{"formula": "TaMo4", "sg": "I4/mmm, tetragonal", "case": "neutral molybdenum antisite on the tantalum site, 25-atom supercell", "xc": "r2SCAN", "density of states within about 0.4 eV of the Fermi energy [states/eV per atom]": 0.491}
{"formula": "Ta2Mo4BC3", "sg": "Amm2, orthorhombic", "xc": "rev-vdW-DF2", "calculated bandgap energy [eV]": 0.00}
{"formula": "PdFeTe2", "sg": "P-3m1", "case": "(10-10) surface, 10.3 Å film", "xc": "PET-OMat-S (machine-learned potential)", "surface energy [J/m2]": 0.39}
{"formula": "Ti3Cu4Si2", "sg": "P-62m, hexagonal", "xc": "vdW-DF-cx", "density of states within about 0.4 eV of the Fermi energy [states/eV per atom]": 0.514}
{"formula": "PbCuTe2", "sg": "P4/nmm, tetragonal", "xc": "HSE06", "calculated bandgap energy [eV]": 0.00}
{"formula": "ramsdellite TiO2", "sg": "Pnma", "case": "Ce substituting for Ti, 1 in 8", "experiment": "undoped TiO2 (phase not stated): band gap 3.0 eV (298 K)", "xc": "HSE06", "calculated largest spacing between adjacent energy levels near the Fermi level [eV]": 4.087, "calculated E_LUMO − E_HOMO [eV]": 4.087}
{"formula": "Ta3Ru4Al", "sg": "R-3m", "xc": "r2SCAN", "E_form [eV atom⁻¹]": -0.57}
{"formula": "HgBr2", "sg": "P-3m1, trigonal", "case": "nanosheet, layer count 3", "xc": "r2SCAN+rVV10", "CBM depth below vacuum [eV]": 5.12}
{"formula": "BiSbSeTe2", "sg": "R-3m, rhombohedral", "xc": "r2SCAN+D4", "mean atomic volume [Å^3/atom]": 32.2}
{"formula": "CdS", "sg": "R3m", "case": "(11-20) surface, 10.3 Å film", "experiment": "CdS (P63mc): electron affinity 4.8 eV (single crystal, photoemission)", "xc": "HSE06", "CBM depth below vacuum [eV]": 3.98}
{"formula": "RbTbS2", "sg": "R-3m", "case": "Cs substituting for Rb, 1 in 7", "xc": "HSE06", "remark": "doubtful: the k-points may have missed a band edge, or a crossing of bands", "calculated largest spacing between adjacent energy levels near the Fermi level [eV]": 3.840, "calculated E_LUMO − E_HOMO [eV]": 3.840}
{"formula": "NiAs-type AlP", "sg": "P63/mmc", "case": "Se substituting for P, 1 in 18", "xc": "HSE06", "remark": "doubtful", "density of states within about 0.4 eV of the Fermi energy [states/eV per atom]": 0.045}
{"formula": "Ca2PdCuAl4", "sg": "Amm2, orthorhombic", "case": "neutral aluminum vacancy (12-fold site), 32-atom supercell", "xc": "PBEsol", "density of states within about 0.4 eV of the Fermi energy [states/eV per atom]": 0.440}
{"formula": "hexagonal InN", "case": "neutral nitrogen vacancy, 36-atom supercell", "experiment": "undoped InN (wurtzite, P63mc): band gap 0.69 eV (0 K)", "xc": "PBEsol", "calculated largest spacing between adjacent energy levels near the Fermi level [eV]": 0.792, "calculated E_LUMO − E_HOMO [eV]": 0.000}
{"formula": "TaVMo6", "sg": "P4/mmm, tetragonal", "case": "neutral vanadium antisite on the molybdenum site (site 2 of 3), 32-atom supercell", "xc": "HSE06", "density of states within about 0.4 eV of the Fermi energy [states/eV per atom]": 0.423}
{"formula": "Hf6Co4SiGe5", "sg": "Cm", "xc": "HSE06", "density of states within about 0.4 eV of the Fermi energy [states/eV per atom]": 0.377, "formation energy referenced to the Cmcm phases of Hf3Co2Si3 and Hf3Co2Ge3 [meV/atom]": -5.693}
{"formula": "YBi3Mo4N12", "sg": "C2", "xc": "r2SCAN", "average distance between Y and its 6 nearest neighbours [Å]": 2.396, "average distance between Bi and its 6 nearest neighbours [Å]": 2.565}
{"formula": "Cs2SbOF5", "sg": "I4mm, tetragonal", "case": "(100) surface plane, t_film = 9.5 Å", "xc": "HISS", "calculated smallest valence-to-conduction band gap at the same k-point [eV]": 5.961}
{"formula": "ScCoP", "sg": "Pnma", "case": "(010) surface, 7.4 Å film", "xc": "r2SCAN", "CBM depth below vacuum [eV]": 3.89}
{"formula": "ordered CdSn0.5Ge0.5P0.5Sb1.5", "sg": "P1, triclinic", "xc": "r2SCAN", "E_form [eV atom⁻¹]": -0.06}
{"formula": "ordered In0.2Al0.8As0.4Sb0.6", "sg": "Cm, monoclinic", "case": "(010) surface plane, t_film = 8.5 Å", "xc": "HSE12", "calculated smallest valence-to-conduction band gap at the same k-point [eV]": 1.948}
{"formula": "In5AlP5As", "sg": "Pm, monoclinic", "case": "zinc substituting for indium (site 1 of 5), on 1 of 20 sublattice sites", "xc": "r2SCAN", "calculated largest spacing between adjacent energy levels near the Fermi level [eV]": 1.188, "calculated E_LUMO − E_HOMO [eV]": 0.000}
{"formula": "LaAuSi", "sg": "P-6m2, hexagonal", "case": "(11-20) surface plane, t_film = 4.3 Å", "xc": "r2SCAN", "calculated bandgap energy [eV]": 0.00}
{"formula": "MgPt6Al", "sg": "P4/mmm", "xc": "AM05", "density of states within about 0.4 eV of the Fermi energy [states/eV per atom]": 0.657}